First-principles data

| Formula | Symmetry | System | Theory | Remark | Result | measured |
|---|---|---|---|---|---|---|
| scheelite-type calcium molybdenum oxide | I41/a | -0.8% biaxial strain parallel to (100) | DFT-HSE06 | - | theoretical lowest direct band-gap energy E_dir 5.018 eV; hole effective mass (harmonic mean over directions) 2.091 m_e; E_strained − E_unstrained 0.900 meV atom⁻¹; mean in-plane stress σ_∥ (positive = tensile) -1.100 GPa | unstrained CaMoO4 (I41/a): band gap = 4.76 eV (single crystal, optical absorption edge) |
| Cs2PdF3I | Amm2 | - | DFT-HSE06 | - | theoretical lowest direct band-gap energy E_dir 2.603 eV | - |
| Y2SnTe4 | Cm | pressurized to 1.5 GPa | revM06 | - | theoretical lowest direct band-gap energy E_dir 2.402 eV | - |
| wurtzite boron monophosphide | P63mc | - | DFT-HSE06 | - | theoretical lowest direct band-gap energy E_dir 3.636 eV; hole effective mass (harmonic mean over directions) 0.339 m_e | BP (F-43m): smallest direct gap = 4.25 eV (film, photo- and electroreflectance) |
| Ga2TeS | R3m | - | evGW0@r²SCAN | - | theoretical lowest direct band-gap energy E_dir 1.698 eV | - |
| CuNbO3 | P21/c | (001) in-plane biaxial strain of +2%, no out-of-plane cell relaxation | DFT-r2SCAN | - | theoretical lowest direct band-gap energy E_dir 1.011 eV | unstrained CuNbO3 (C2/m): smallest direct gap = 2.09 eV (powder, diffuse reflectance) |
| C6H6N2O2 | Pna21 | pressurized to 2 GPa | DSH | - | theoretical lowest direct band-gap energy E_dir 5.346 eV | - |
| Mg4Zn3CdSe8 | C2 | +3% uniaxial strain along [001] | r²SCAN0 | - | theoretical lowest direct band-gap energy E_dir 3.755 eV | - |
| C11H17NO3 | P1 | at 4 GPa | HSE06+D3(BJ) | doubtful: the cell isn't fully relaxed | theoretical lowest direct band-gap energy E_dir 5.802 eV | - |
| YLuTa2N4O2 | Fmm2 | constrained to the LaLuTa2N4O2 lattice | mBEEF | - | theoretical lowest direct band-gap energy E_dir 1.487 eV | - |
| Mg2PbCl6 | P-31m | - | TASK | - | theoretical lowest direct band-gap energy E_dir 5.885 eV | - |
| Sc3Ag3Te2Se4 | C2/m | under +1.12% shear between [001] and [010] | DFT-HSE06 | - | theoretical lowest direct band-gap energy E_dir 1.802 eV; E_strained − E_unstrained 0.101 meV atom⁻¹; shear stress 0.121 GPa | - |
| CdCl3 | C2 | - | M06-SX | - | theoretical lowest direct band-gap energy E_dir 4.653 eV | - |
| C2H5N3O3 | Cc | pressurized to 1 GPa | HISS | - | theoretical lowest direct band-gap energy E_dir 5.492 eV | - |
| Cs2H2Te | C2/c | +1% biaxial strain in the (010) plane | MS-PBEl | - | theoretical lowest direct band-gap energy E_dir 3.264 eV | - |
| tin(IV) oxide (SnO2) | Fd-3m | under +3% shear between [110] and [001] | DFT-PBEsol | - | theoretical lowest direct band-gap energy E_dir 1.853 eV | unstrained SnO2 (rutile, P42/mnm): band gap = 3.7 eV |
| CClF3 | Cmc21 | at 3 GPa | DD-r²SCANH | - | theoretical lowest direct band-gap energy E_dir 11.90 eV | - |
| SrLiTeF | P4/nmm | - | DFT-HSE06 | - | theoretical lowest direct band-gap energy E_dir 3.402 eV | - |
| C4H12F4O2S2Sn2 | P-1 | pressurized to 4.5 GPa | PBEsol0 | - | theoretical lowest direct band-gap energy E_dir 5.756 eV | - |
| C23H25NO4 | P-1 | at 1 GPa | HSE06+D3 | - | theoretical lowest direct band-gap energy E_dir 2.636 eV | - |
| bismuth orthoniobate (BiNbO4) | Cmc21 | - | r²SCANh | - | theoretical lowest direct band-gap energy E_dir 3.849 eV | BiNbO4 (P-1): optical gap = 3.36 eV (at an unstated temperature, by diffuse reflectance, on a polycrystal) |
| Zr2TiS2Se4 | P3m1 | - | DFT-r2SCAN | - | theoretical lowest direct band-gap energy E_dir 0.373 eV | - |
| K2Sn4SeS7 | P1 | - | DFT-r2SCAN | - | theoretical lowest direct band-gap energy E_dir 2.286 eV | - |
| silicon(IV) chloride (SiCl4) | I-43m | pressurized to 1 GPa | QSGW | - | theoretical lowest direct band-gap energy E_dir 10.50 eV | - |
| stannic sulfide (SnS2) | R-3m | under uniaxial strain of -1.2% in the [1-100] direction | B1WC | - | theoretical lowest direct band-gap energy E_dir 2.358 eV | unstrained SnS2 (P-3m1): smallest direct gap = 2.88 eV (optical measurement) |
| Sn2TeSe6 | P-31m | - | GW (G0W0 from HSE06) | - | theoretical lowest direct band-gap energy E_dir 1.744 eV | - |
| Cs4RbAgO2Se | P4/mmm | - | HSEsol | - | theoretical lowest direct band-gap energy E_dir 2.263 eV | - |
| C2N2Se3 | Pnma | pressurized to 1 GPa | DD-r²SCANH | - | theoretical lowest direct band-gap energy E_dir 3.735 eV | - |
| RbSc5Te8 | C2/m | +1% uniaxial strain along [100] | DFT-HSE06 | - | theoretical lowest direct band-gap energy E_dir 1.296 eV | - |
| MgHg3SeTe3 | R3m | - | DFT-r2SCAN | doubtful: the gap is so narrow that the bands may be crossed or inverted | theoretical lowest direct band-gap energy E_dir 0.036 eV | - |
| W2S3Se | R3m | - | r²SCAN+D3(BJ) | - | theoretical lowest direct band-gap energy E_dir 1.808 eV | - |
| Cd2STe | R3m | - | DFT-HSE06 | - | theoretical lowest direct band-gap energy E_dir 0.844 eV | - |